Computed values

crystal & symmetry & method & compression modulus [GPa] & experimental value \\
\hline
GeMgO$_{6}$SnZn & R3 & SevenNet-0 (machine-learned potential) & 141 & - \\
InGaSeTe & P3m1 & PBE+D3(BJ) & 28 & - \\
CsGaS$_2$-mC16 & - & r2SCAN & 16 & - \\
TaNbTe8 & P422 & PBEsol & 40 & - \\
pyrochlore Lu2Zr2O7 & Fd-3m & PBEsol & 179 & - \\
Ni2GaSb & Pmn21 & PET-OMat-S (machine-learned potential) & 98 & - \\
CoNiB$_2$ & Amm2, No. 38 & PET-OMat-S (machine-learned potential) & 275 & - \\
In$_2$Sc$_3$GaN$_6$ & Cm, No. 8 & MACE-MPA-0 (machine-learned potential) & 124 & - \\
wolframite InTaO4 & P2/c & r2SCAN & 190 & bulk modulus = 179 GPa (powder, X-ray diffraction under pressure) \\
RuPt$_2$RhNi$_2$ & C2, No. 5 & SevenNet-0 (machine-learned potential) & 256 & - \\
Sr$_6$AlGaN$_6$ & P$\bar{6}$, No. 174 & PET-OMat-S (machine-learned potential) & 59 & - \\
Ba2Mg3Hf2Co2 & P2/m & PET-OMat-S (machine-learned potential) & 40 & - \\
ScPdZnAl & F-43m & PET-OMAD-S (machine-learned potential) & 112 & - \\
In$_4$Ga$_2$As$_5$P & Cm, No. 8 & MACE-MPA-0 (machine-learned potential) & 57 & - \\
Sc$_3$AlO$_6$ & R3, No. 146 & MACE-MPA-0 (machine-learned potential) & 178 & - \\
ordered Sn$_{0.25}$Ge$_{0.125}$Si$_{0.625}$ & R3m, No. 160 & MACE-MPA-0 (machine-learned potential) & 72 & - \\
Sn2SiGe3 & P3m1 & PET-MAD-S 1.6 (machine-learned potential) & 56 & - \\
HfZrTiN3 & I4mm & PET-OMat-S (machine-learned potential) & 248 & - \\
LaAsI6 & R3 & PET-OMat-S+D3(BJ) (machine-learned potential) & 11 & - \\
CaPbB4C4 & I422 & SevenNet-0 (machine-learned potential) & 102 & - \\
InGaSSe & R3m, No. 160 & SevenNet-0+D3(BJ) (machine-learned potential) & 32 & - \\
ordered Hf$_{0.25}$Zr$_{0.75}$N & Pm$\bar{3}$m, No. 221 & r2SCAN & 271 & - \\
MgHg3ZnTe5 & Imm2 & PBEsol & 42 & - \\
ordered W$_{0.5}$Mo$_{0.5}$N & P3m1, No. 156 & PET-OMat-S (machine-learned potential) & 277 & - \\
ordered Sn$_{0.25}$Ge$_{0.75}$F$_2$ & C2, No. 5 & PBE & 7 & - \\
FeNiSe2 & P-3m1 & PBE & 125 & - \\
BaZrAl$_4$Si$_2$Ge$_2$ & P2/m, No. 10 & MACE-MPA-0 (machine-learned potential) & 68 & - \\
CuAu-ordered GaAlAs2 & P-4m2 & PET-OMat-S (machine-learned potential) & 63 & - \\
In3GaTeSe3 & P3m1 & SevenNet-l3i5+D3(BJ) (machine-learned potential) & 24 & - \\
cubic barium metastannate & - & MACE-MPA-0 (machine-learned potential) & 133 & bulk modulus = 145.87 GPa (cubic, ceramic, 298 K, about 95% dense, derived from measured E and G) \\
Hf4ZrTi3S16 & P-3m1 & PBE+D3(BJ) & 41 & - \\
DyLaCdZn & F$\bar{4}$3m, No. 216 & SevenNet-l3i5 (machine-learned potential) & 52 & - \\